r2SCAN run on Zn3PAs (Cmme) finished: volume = 19.0 Å³ per atom
PBE run on trigonal TiMoC (#156), -0.5% uniaxial strain along [0001] finished: volume = 12.7 Å³ per atom
PET-OMat-S (machine-learned potential) run on rhombohedral lutetium orthoaluminate (#160), -2% biaxial strain in the (0001) plane finished: volume = 11.2 Å³ per atom
PBE+D3(BJ) run on 2H-cadmium diiodide finished: volume = 35.4 Å³ per atom [lab value: CdI2 (P3m1): volume = 35.47 Å³/atom (diffraction)]
GFN1-xTB (tight binding) run on ZnCdGa4O8 (F-43m), -4.5% biaxial strain in the (001) plane finished: volume = 11.5 Å³ per atom
PBEsol run on CrNbO4 (Pmn21) finished: volume = 11.6 Å³ per atom
PBE run on orthorhombic dipotassium triselenide (#36), -1% biaxial strain in the (010) plane finished: volume = 31.3 Å³ per atom [lab value: unstrained K2Se3 (Cmc21): volume = 30.89 Å³/atom (diffraction)]
PBE run on MgCdCo2O4 (Pm) finished: volume = 13.2 Å³ per atom
PBE+D3(BJ) run on trigonal ordered AlTe₀.₂₅Se₀.₅S₀.₂₅ (#156) finished: volume = 25.1 Å³ per atom
SevenNet-0 (machine-learned potential) run on Heusler VNi₂Sn finished: volume = 13.8 Å³ per atom [lab value: volume = 13.74 Å³/atom (diffraction)]
MEAM (force field) run on monoclinic PdNi₇ (#10), +1.5% biaxial strain in the (001) plane finished: volume = 11.8 Å³ per atom
rev-vdW-DF2 run on rhombohedral PbTiCl₆ (#146), +2% biaxial strain in the (0001) plane finished: volume = 28.3 Å³ per atom
MACE-MPA-0 (machine-learned potential) run on monoclinic ordered W₀.₇₅Mo₀.₂₅Si₂ (#12), -1.5% biaxial strain in the (001) plane finished: volume = 13.2 Å³ per atom
PBEsol run on orthorhombic ordered TiSi₀.₅Ge₀.₅ (#47) finished: volume = 14.9 Å³ per atom
PBE run on trigonal In₂GaP₃ (#156) finished: volume = 24.6 Å³ per atom
PBE run on hexagonal BaBe₃O₄ (#190) finished: volume = 11.0 Å³ per atom
rigid-ion Morse (force field) run on rhombohedral ordered Mg₀.₅Zn₀.₅O (#166), +0.8% biaxial strain in the (0001) plane finished: volume = 9.4 Å³ per atom
r2SCAN run on K3Sb (P63/mmc) finished: volume = 43.0 Å³ per atom [lab value: volume = 42.02 Å³/atom (diffraction)]
MACE-MPA-0 (machine-learned potential) run on rhombohedral ordered SnS₀.₅Se₀.₅ (#166) finished: volume = 26.4 Å³ per atom
PBEsol run on TaGeSi (P3212), -1% biaxial strain in the (11-20) plane finished: volume = 14.8 Å³ per atom
r2SCAN run on tetragonal Hf₂NbN₃ (#139), +1.2% uniaxial strain along [001] finished: volume = 11.4 Å³ per atom
LDA run on Li2SiO3 (Cmc21), -1.6% biaxial strain in the (100) plane finished: volume = 9.2 Å³ per atom [lab value: unstrained Li2SiO3 (Cmc21): volume = 9.83 Å³/atom (298 K, diffraction)]
PET-OMAD-S+D3(BJ) (machine-learned potential) run on orthorhombic Al₃PAsSb (#44) finished: volume = 23.2 Å³ per atom
MACE-MPA-0 (machine-learned potential) run on tetragonal ordered SnS₀.₅Te₀.₅ (#123), at 0.5 GPa finished: volume = 28.8 Å³ per atom